Simulation summary

formula; space group; case; method; remark; result; expt.
Cd1 S3 Zn2; I-4m2, no. 119; -; PET-OMat-S (machine-learned potential); -; volume 22 Å³ per atom; -
Ge1 S1 Se1; P3m1, no. 156; -; LAK; -; mean electron effective mass 0.34 electron masses; -
half-Heusler TiNiGe; F-43m, no. 216; -; DFT (PBEsol); -; bulk modulus 160 GPa; -
Cu2 Pt1 Rh1; I4/mmm, no. 139; on the lattice of Ru2RhPt; DFT (PBEsol); -; "resistivity from phonons at 300 K (in the basal plane) 19.50 μΩ cm; resistivity from phonons at 300 K (along c) 23.47 μΩ cm; electron-phonon coupling constant λ 0.422; electrons' mean free path at 300 K 4.103 nm"; -
Os; P6_3/mmc, no. 194; +0.8% biaxial strain in the (0001) plane; optB86b-vdW; -; "density of states within about 0.2 eV of the Fermi level 0.621 states/eV per atom; mean Fermi velocity 7.696 10⁵ m/s; Drude plasma energy (mean over directions) 8.309 eV; Drude plasma energy (in the basal plane) 7.772 eV; Drude plasma energy (along c) 9.290 eV; resistivity times mean free path, ρλ (mean over directions) 5.612 10⁻¹⁶ Ω m²"; -
Al1 N1 W2; P6_3/mmc, no. 194; -; DFT (r2SCAN); -; formation energy -0.1 eV per atom; -
CsO3Cl; R3m; on the lattice of RbO3Cl; DFT (PBEsol); -; mean electron effective mass 1.29 electron masses; -
Ag1 Cu1 In2; P-3m1, no. 164; -; DFT (PBEsol); -; volume 20 Å³ per atom; -
N3 Nb2 V1; P-6m2, no. 187; -; RPBE; -; density of states within about 0.2 eV of the Fermi level 0.140 states/eV per atom; -
c-BAs; -; +3.6% uniaxial strain along [111]; PBE+D3; -; calculated band gap 1.1 eV; unstrained BAs (zincblende, F-43m): band gap = 1.83 eV (single crystal, UV-Vis transmission)
L12 AuCu3; -; at 12 GPa; vdW-DF2; -; volume 14 Å³ per atom; AuCu3 (Pm-3m) at ambient pressure: volume = 13.08 Å³/atom (diffraction)
Cr1 W1; Pm-3m, no. 221; -; DFT (PBEsol); -; "density of states within about 0.4 eV of the Fermi level 0.563 states/eV per atom; shear modulus (Hill average) 137.4 GPa; Young's modulus (Hill average) 358.4 GPa; highest zone-centre vibration of the computed cell 306.4 cm⁻¹; energy of mixing from Cr and W in the Im-3m structure 31.22 meV/atom; Poisson's ratio (Hill average) 0.304"; -
CaC2-I; I4/mmm; -; DFT (PBEsol); -; "elastic constant C11 103.8 GPa; elastic constant C12 31.74 GPa; elastic constant C13 17.07 GPa; elastic constant C33 246.5 GPa; elastic constant C44 -1.96 GPa"; -
TiMoN; P3m1; -; PET-OMat-S (machine-learned potential); -; "shear modulus (Hill average) 103.0 GPa; Young's modulus (Hill average) 268.0 GPa; elastic constant C11 412.2 GPa; elastic constant C12 106.8 GPa; elastic constant C13 147.8 GPa; elastic constant C33 384.6 GPa"; -
B1 Ga1 P2; P-4m2, no. 115; -1% biaxial strain in the (001) plane; PET-MAD-S 1.6 (machine-learned potential); -; "energy relative to the unstrained cell 2.238 meV/atom; mean in-plane stress, positive in tension -2.336 GPa"; -
D022 TiAl3; -; -2% uniaxial strain along [110]; EAM (force field); doubtful: it relaxed to a cell whose proportions differ from the given one's by over 8%; "energy relative to the unstrained cell 3.463 meV/atom; uniaxial stress, positive in tension -3.458 GPa"; -